DFT results

crystal; symmetry; case; observed; method; computed bandgap [eV]
InP; -; -2.25% strain along the [001] axis, no transverse cell relaxation; unstrained InP (sphalerite, F-43m): band gap = 1.35 eV (at Γ); DFT-PBEsol; 0.62
B2 RbI; -; -; RbI (rocksalt, Fm-3m): band gap = 6.1 eV; DFT-r2SCAN; 4.14
AlAs; -; -; band gap = 2.16 eV (cubic, indirect); DFT-PBE; 1.50
ZnSe; -; (001) biaxial strain, ε = +2.25%; unstrained ZnSe (F-43m): band gap = 2.71 eV (direct); DFT-PBEsol; 1.06
InAl2N3; I-4m2; -; -; HSE06@PBE; 2.93
gahnite (ZnAl2O4); -; +2.4% axial strain in the [001] direction; -; HSE06@PBE; 5.88
AlBN2; Pm; shear strain of +5.4% between the [010] and [100] directions; -; GW (G0W0 from PBE); 3.00
CaBr2; Fm-3m; -; -; DFT (LDA); 3.46
zinc-blende BP; F-43m; +2.4% axial strain in the [001] direction; unstrained BP (F-43m): band gap = 2.0 eV (300 K); GW (G0W0 from PBE); 1.73
Sc2TiB6; R-3m; -; -; DFT-PBE; 0.00
CoGa; Pm-3m; on the lattice of RuGa; -; DFT-PBEsol; 0.00
cubic diamond (C); -; -; band gap = 5.5 eV (diamond, 298 K); revTPSS; 4.04
NaTlO2; R-3m; -; -; DFT (LDA); 0.59
hcp La; P63/mmc; -2.25% biaxial strain in the (10-10) plane, other dimensions held; unstrained La (phase not stated): band gap = 0 eV (a metal, no gap); DFT-PBE; 0.00
brucite MgH2O2; P-3m1; at 1.5 GPa; -; r²SCAN+D3(BJ); 5.52
BeZnS2; P-4m2; -3.6% axial strain in the [100] direction; -; DFT-r2SCAN; 3.10
HfNiGe; F-43m; -; -; DFT-r2SCAN; 0.72
B2 ZrRu; Pm-3m; at a pressure of 4 GPa; -; DFT-r2SCAN; 0.00
ordered In0.75Al0.25As; P-4m2; -; -; HSE06@PBE; 0.80
ordered Ga0.5Al0.5N; R3m; (0001) biaxial strain, ε = -0.8%; -; DFT-PBE; 2.86
CsInSe2; I4/mcm; keeping the TlInSe2 lattice; unstrained CsInSe2 (phase not stated): band gap = 2.81 eV; DFT-HSE06; 2.37
In2BAsSb2; I-4m2; -; -; HSEsol; 0.00
ZnGeN2; R-3m; (0001) biaxial strain, ε = -1%; ZnGeN2 (Pna21): band gap = 3.4 eV (vapor-liquid-solid grown, photoluminescence); DFT-PBEsol; 0.86
ZrSiC2; R3m; -; -; PBE0@PBE; 2.44
GaAs; -; -; band gap = 1.43 eV (sphalerite, at Γ); HSE06@PBE; 1.25
TlBiTe2; R-3m; -; -; optB88-vdW; 0.47
KNO3-III; -; at a pressure of 16 GPa; -; GW (G0W0 from PBE); 6.39
ordered Ga0.5Al0.5Sb; P-4m2; -; -; GW (G0W0 from PBE); 0.98
Al2BP3; P3m1; (0001) biaxial strain, ε = -2.4%; -; MS2; 0.94
BeTe; F-43m; -1% uniaxial strain along [111]; unstrained BeTe (F-43m): band gap = 2.8 eV (indirect); DFT-HSE06; 2.52
ZnO; F-43m; (111) biaxial strain, ε = -2%; unstrained ZnO (zinc blende, F-43m): band gap = 3.27 eV; HSE06@PBE; 2.47
wurtzite GeC; P63mc; at 4.5 GPa; -; DFT-HSE06; 3.30